Simulation summary

AlN3Y2 in P-3m1 was studied in PET-OMAD-S (machine-learned potential), where its volume equals 12.3 Å³/atom.
Within PW91, RhPt in P4/nmm (2 + 2 superlattice) is found to have a density of states within about 0.4 eV of the Fermi level of 1.545 states/eV per atom.
Within PBE+D3(BJ), S2SeSn2Te in P3m1 ((2+2) SL) is found to have a density of 5.573 g/cm³, a mean distance to the nearest neighbour of 2.693 Å, a lattice constant a of 3.797 Å, a lattice constant c of 24.25 Å, a mean distance from Se to its 3 nearest neighbours of 2.711 Å and a mean distance from Te to its 3 nearest neighbours of 2.919 Å.
Within LDA, TiMoSe2S2 in P3m1 (4 + 4 superlattice) (remark: doubtful: it includes the strain energy of another functional's geometry) is found to have a formation energy of -1.01 eV/atom.
Ag2AuCu4Sn in P3m1 ((2+2) SL) was studied in GGA-PBEsol, where its formation energy equals 0.17 eV/atom.
Within GGA-PBE, GaLiSe2 in P-3m1 is found to have a calculated band gap of 0.66 eV. When GaLiSe2 (Pna21) is measured, the band gap is 3.66 eV (at 80 K, from the optical absorption edge, on a single crystal).
Within GGA-PBE, NbO8TaY2 in P-1 ((2+2) SL) (remark: doubtful: it includes the strain energy of another functional's geometry) is found to have a formation energy of -3.25 eV/atom.
Within PBE+D3(BJ), a two-dimensional crystal of HfSSe (bilayer, one layer rotated by 180°, S directly above S) is found to have a lattice constant a of 3.665 Å, a mean distance to the nearest neighbour of 2.582 Å, a height between the outermost atoms of 9.064 Å and a spacing of the two layers' centres of 6.032 Å.